In experiments on Na3Mn2SbO6 (C2/m), a = 5.49, b = 9.484, c = 5.711 Å (298 K, powder X-ray diffraction, on the paper's own axes). Na3Mn2SbO6 (space group C2/m) was studied in HSE06, where its lattice parameter along the a axis equals 5.493 angstrom, its cell parameter along the b axis equals 9.481 angstrom and its unit-cell edge length c equals 5.711 angstrom.
Within r²SCAN, Pb substituting for Sn (site 6 of 7) in Sn7GeSi6 (space group R3m) (1 in 21) is found to have a lattice parameter along the a axis of 4.250 angstrom, a unit-cell edge length c of 73.83 angstrom, an average distance from the impurity site to the 4 nearest atoms of 2.752 angstrom and a relative variation of the volume per atom of 0.309 %.
A cobalt atom occupying a silicon lattice site (Co_{Si}) in Mg2SiO4 (magnesium orthosilicate) (space group No. 164) (on 1 of 6 sublattice sites) was studied in r²SCAN, where its lattice parameter along the a axis equals 5.947 angstrom, its unit-cell edge length c equals 4.806 angstrom, its average distance from the impurity site to the 4 nearest atoms equals 1.798 angstrom and its relative variation of the volume per atom equals 0.858 %.
Within r²SCAN, S substituting for O (site 1 of 3) in KGaCr2O8 (space group C2/m) (1 in 24) is found to have a lattice parameter along the a axis of 8.724 angstrom, a cell parameter along the b axis of 5.472 angstrom, a unit-cell edge length c of 7.647 angstrom, an avg. dopant–NN distance of 2.025 angstrom and a relative variation of the volume per atom of 2.668 %.
A silicon atom occupying an indium lattice site (Si_{In}) in β-indium monoselenide (on 1 of 16 sublattice sites) was studied in r²SCAN+D3(BJ), where its lattice parameter along the a axis equals 4.018 angstrom, its unit-cell edge length c equals 16.85 angstrom, its average distance from the impurity site to the 4 nearest atoms equals 2.426 angstrom and its relative variation of the volume per atom equals -1.242 %.
Within r²SCAN, Bi substituting for Te (6-fold site) in CsYZnTe3 (space group Cmcm) (1 in 18) is found to have a lattice parameter along the a axis of 4.366 angstrom, a cell parameter along the b axis of 17.25 angstrom, a unit-cell edge length c of 11.75 angstrom, an avg. dopant–NN distance of 2.689 angstrom and a relative variation of the volume per atom of -0.217 %.
Within r²SCAN, a beryllium atom occupying a nickel lattice site (Be_{Ni}) in B20 nickel monosilicide (on 1 of 16 sublattice sites) is found to have a lattice parameter along the a axis of 4.471 angstrom, an average distance from the impurity site to the 7 nearest atoms of 2.410 angstrom and a relative variation of the volume per atom of 0.423 %.
Within r²SCAN, Mg2Cd3HgTe6 (space group P-4m2) is found to have a lattice parameter along the a axis of 4.642 angstrom and a unit-cell edge length c of 19.40 angstrom.
A lead atom occupying a germanium lattice site (Pb_{Ge}) in Fe6BGe2 (space group No. 189) (on 1 of 6 sublattice sites) was studied in r²SCAN, where its lattice parameter along the a axis equals 6.388 angstrom, its unit-cell edge length c equals 3.013 angstrom, its average distance from the impurity site to the 9 nearest atoms equals 2.639 angstrom and its relative variation of the volume per atom equals 4.049 %.
Measurements on NaPrTiO4 (P4/nmm) find a = 3.769, c = 12.94 Å. NaPrTiO4 (space group P4/nmm) was studied in PBEsol, where its lattice parameter along the a axis equals 3.711 angstrom, its unit-cell edge length c equals 12.90 angstrom, its volumetric mass density equals 5.153 g/cm³, its average nearest-neighbour interatomic distance equals 2.014 angstrom and its minimum atomic pair distance r_min equals 1.749 angstrom.
Within r²SCAN, CaPdCd (space group Pnma) is found to have a lattice parameter along the a axis of 7.272 angstrom, a cell parameter along the b axis of 4.332 angstrom, a unit-cell edge length c of 8.502 angstrom, a volumetric mass density of 6.422 g/cm³, an average nearest-neighbour interatomic distance of 2.872 angstrom and a minimum atomic pair distance r_min of 2.767 angstrom.
Within r²SCAN, MoRu3Ni4 (space group No. 8) is found to have a lattice parameter along the a axis of 9.518 angstrom, a cell parameter along the b axis of 2.664 angstrom and a unit-cell edge length c of 8.934 angstrom.
Within r²SCAN, Pb4SnSe2Te3 (space group No. 44) is found to have a lattice parameter along the a axis of 4.488 angstrom, a cell parameter along the b axis of 6.397 angstrom, a unit-cell edge length c of 22.50 angstrom, a volumetric mass density of 7.649 g/cm³, an average nearest-neighbour interatomic distance of 3.119 angstrom and an average distance between Pb and its 6 nearest neighbours of 3.199 angstrom.
A nickel atom occupying an iridium lattice site (Ni_{Ir}) in EuIrAl4Si2 (space group No. 123) (on 1 of 4 sublattice sites) was studied in PBEsol, where its lattice parameter along the a axis equals 4.154 angstrom, its unit-cell edge length c equals 8.134 angstrom, its average distance from the impurity site to the 8 nearest atoms equals 2.444 angstrom and its relative variation of the volume per atom equals -1.270 %.
Within r²SCAN, a silicon atom occupying an indium lattice site (Si_{In}) in LiCd2InTe4 (space group No. 121) (on 1 of 4 sublattice sites) is found to have a lattice parameter along the a axis of 6.542 angstrom, a unit-cell edge length c of 12.73 angstrom, an average distance from the impurity site to the 4 nearest atoms of 2.678 angstrom and a relative variation of the volume per atom of -0.894 %.
Within PBEsol, CaLa2Ni4Ga2 (space group No. 12) is found to have a lattice parameter along the a axis of 10.17 angstrom, a cell parameter along the b axis of 4.131 angstrom, a unit-cell edge length c of 8.119 angstrom, a volumetric mass density of 6.826 g/cm³, an average nearest-neighbour interatomic distance of 2.553 angstrom and a β (conventional cell) of 99.34 deg.
Within r²SCAN, TaW2Mo4 (space group No. 107) is found to have a lattice parameter along the a axis of 3.171 angstrom and a unit-cell edge length c of 22.28 angstrom.
MgScNiCu (space group No. 216) was studied in r²SCAN, where its lattice parameter along the a axis equals 6.257 angstrom, its volumetric mass density equals 5.192 g/cm³, its average nearest-neighbour interatomic distance equals 2.709 angstrom and its minimum atomic pair distance r_min equals 2.709 angstrom.
Within r²SCAN, a vanadium atom occupying a tungsten lattice site (site 1 of 2) in ordered W1.5Mo1.5Al (space group No. 25) (on 1 of 12 sublattice sites) is found to have a lattice parameter along the a axis of 4.925 angstrom, a cell parameter along the b axis of 4.993 angstrom, a unit-cell edge length c of 4.935 angstrom, an average distance from the impurity site to the 14 nearest atoms of 2.865 angstrom and a relative variation of the volume per atom of -0.512 %.
An antimony atom occupying a zinc lattice site (Sb_{Zn}) in AgZn2InS4 (space group No. 121) (on 1 of 10 sublattice sites) was studied in r²SCAN, where its lattice parameter along the a axis equals 5.707 angstrom, its unit-cell edge length c equals 11.02 angstrom, its average distance from the impurity site to the 4 nearest atoms equals 2.725 angstrom and its relative variation of the volume per atom equals 2.357 %.
An aluminum atom occupying a cadmium lattice site (Al_{Cd}) in Mg2CdHgSe4 (space group No. 156) (on 1 of 4 sublattice sites) was studied in r²SCAN, where its lattice parameter along the a axis equals 4.288 angstrom, its unit-cell edge length c equals 13.90 angstrom, its average distance from the impurity site to the 4 nearest atoms equals 2.439 angstrom and its relative variation of the volume per atom equals -0.346 %.
An indium atom occupying a gallium lattice site (In_{Ga}) in NiGaSn (space group No. 216) (on 1 of 8 sublattice sites) was studied in r²SCAN, where its lattice parameter along the a axis equals 5.946 angstrom, its average distance from the impurity site to the 4 nearest atoms equals 2.629 angstrom and its relative variation of the volume per atom equals 1.788 %.
TiVInC (space group No. 186) was studied in r²SCAN, where its lattice parameter along the a axis equals 3.073 angstrom and its unit-cell edge length c equals 13.80 angstrom.
An indium atom occupying an aluminum lattice site (In_{Al}) in Sc9ZrAl2 (space group No. 123) (on 1 of 4 sublattice sites) was studied in r²SCAN, where its lattice parameter along the a axis equals 4.480 angstrom, its unit-cell edge length c equals 13.66 angstrom, its average distance from the impurity site to the 12 nearest atoms equals 3.198 angstrom and its relative variation of the volume per atom equals 1.074 %.